Simulation summary

PBE0@PBE predicts that a sheet of AlIn3Se4 (space group P1) (4 layers) has a computed direct band gap of 2.919 eV.
PBE gives the (11-20) surface of AgCuAl2O4 (space group P-6m2) (5.8 Å film) a computed direct band gap of 1.127 eV.
HSE03 gives β-ThCl4(1 1 0) (17.9 Å film) a computed direct band gap of 5.038 eV.
Experimentally, bulk PbS0.5Se0.5 (alloy, Fm-3m) has a band gap of 0.33 eV (300 K). HSE06@PBE predicts that the (11-20) surface of Pb2SSe (space group R-3m) (8.5 Å film) has a computed direct band gap of 1.760 eV.
Measurements on Bi2 S3 (Pnma) find a smallest direct gap of 1.7 eV (electrodeposited film). PBEsol gives a two-dimensional (2D) nanosheet of rhombohedral Bi2 S3 (space group R-3m) (2 layers) a computed direct band gap of 0.653 eV.
In experiments on bulk S2 Sn1 (CdI2 type (C6), P-3m1), the smallest direct gap is 2.88 eV (direct transition, optical absorption). HSE06@PBE predicts that tetragonal S2 Sn1(1 1 0) (space group I-42d) (9.7 Å film) has a computed direct band gap of 2.676 eV.
Experimentally, Ag1 I1 (P63mc) has a band gap of 2.8 eV. PBE0@PBE gives cubic Ag1 I1 (space group Fm-3m) a computed direct band gap of 4.291 eV.
PBEsol gives CsRbSiBrI5 (space group Imm2) (remark: doubtful: the gap is so narrow that the bands may be crossed or inverted) a computed direct band gap of 0.091 eV.
Experimentally, Mg1 O1 (Fm-3m) has a band gap of 7.8 eV. PBE0@PBE gives Mg1 O1 a computed direct band gap of 7.198 eV.
BLYP predicts that orthorhombic Si3 Sn1 (space group Pmn2_1) has a computed direct band gap of 0.437 eV.
r2SCAN gives trigonal Ge1 Si2 Sn1(11-20) (space group P3m1) (6.1 Å film, hydrogen-capped) a computed direct band gap of 2.400 eV.
HSE06@PBE predicts that tetragonal O1 Se1 Zr1(1 0 0) (space group P4/nmm) (7.3 Å film) has a computed direct band gap of 2.200 eV.
In experiments on bulk CuI (sphalerite, F-43m), the band gap is 2.95 eV (298 K, direct). HSE06 gives a sheet of CuI (space group P3m1) (2 layers) a computed direct band gap of 3.084 eV.
PBEsol gives a (11-20) slab of Mg1 O2 Zn1 (about 8 Å thick ({110} on the underlying cubic axes), with Hg for the outermost Zn) a computed direct band gap of 1.856 eV.
HSE06@PBE gives a two-dimensional (2D) nanosheet of orthorhombic Cl1 I1 Tl2 (space group Amm2) (2 layers) a computed direct band gap of 2.246 eV.
Measurements on Bi2 Se3 (tetradymite type, R-3m) find a band gap of 0.28 eV. PBE gives orthorhombic Bi2 Se3 (space group Pnma) a computed direct band gap of 0.973 eV.
As measured, bulk I2 Zn1 (I41/acd) has a band gap of 4.75 eV. rVV10 gives a two-dimensional (2D) nanosheet of tetragonal I2 Zn1 (space group P4_2/nmc) (3 layers) a computed direct band gap of 2.142 eV.
Measurements on bulk HfO2 (monoclinic, P21/c) find a smallest direct gap of 5.61 eV (powder, 300 K, diffuse reflectance). PW91 predicts that the (010) surface of monoclinic HfO2 (space group P21/c) (10.4 Å film) (remark: doubtful: the cell's symmetry or starting geometry may have kept it from a lower structure) has a computed direct band gap of 1.805 eV.
PBE predicts that orthorhombic Cs1 P2 S6 Tl1(1 0 0) (space group Imm2) (7.1 Å film) has a computed direct band gap of 1.711 eV.
HSE06+D3(BJ) predicts that trigonal Cd2 Se1 Te1 (space group P3m1) has a computed direct band gap of 1.230 eV.
PBEsol gives rhombohedral Cl2 Cs1 I1 (space group R-3m) a computed direct band gap of 2.426 eV.
PBE+D3(BJ) predicts that a two-dimensional (2D) nanosheet of monoclinic Hf2 S6 Zr1 (space group C2/m) (1 layer) has a computed direct band gap of 1.232 eV.
PBEsol predicts that orthorhombic PdS2(0 1 0) (5.6 Å film) has a computed direct band gap of 0.825 eV.
PBE predicts that the (11-20) surface of GaAlPSb (space group R3m) (4.1 Å film) has a computed direct band gap of 1.789 eV.
PBE0@PBE predicts that a two-dimensional (2D) nanosheet of monoclinic Mo1 Se2 Te2 W1 (space group Pm) (3 layers) has a computed direct band gap of 2.153 eV.
Measurements on bulk Ga1 Se1 (P-6m2) find a smallest direct gap of 2.13 eV (10 K, quoted from Cingolani 1988). r2SCAN+rVV10 gives a two-dimensional (2D) nanosheet of hexagonal Ga1 Se1 (space group P-6m2) (1 layer) a computed direct band gap of 2.593 eV.
PBE predicts that the (010) surface of Al3PAs2 (space group Imm2) (12.0 Å film) has a computed direct band gap of 1.578 eV.
As measured, bulk O2 Ti1 (anatase, I41/amd) has a smallest direct gap of 3.98 eV (experiment quoted from earlier work). PBEsol predicts that orthorhombic O2 Ti1(0 0 1) (space group Pnma) (9.0 Å film) has a computed direct band gap of 2.807 eV.
In the lab, bulk ZrO2 (monoclinic, P21/c) shows a smallest direct gap of 5.3 eV (electron energy loss spectroscopy). optB88-vdW gives the (001) surface of anatase-type ZrO2 (space group I41/amd) (10.7 Å film) a computed direct band gap of 3.143 eV.
PBE0@PBE gives orthorhombic Al1 Ga2 P3(1 0 0) (space group Cmc2_1) (11.6 Å film) a computed direct band gap of 3.131 eV.
PBEsol gives monoclinic In1 La2 O6 Sc1(0 1 0) (space group P2_1/c) (8.8 Å film) a computed direct band gap of 2.850 eV.
Experimentally, InP (P63mc) has a band gap of 1.42 eV (nanostructure, 300 K, photoluminescence). HSE06@PBE gives wurtzite InP(10-10) (space group P6_3mc) (7.3 Å film) a computed direct band gap of 1.765 eV.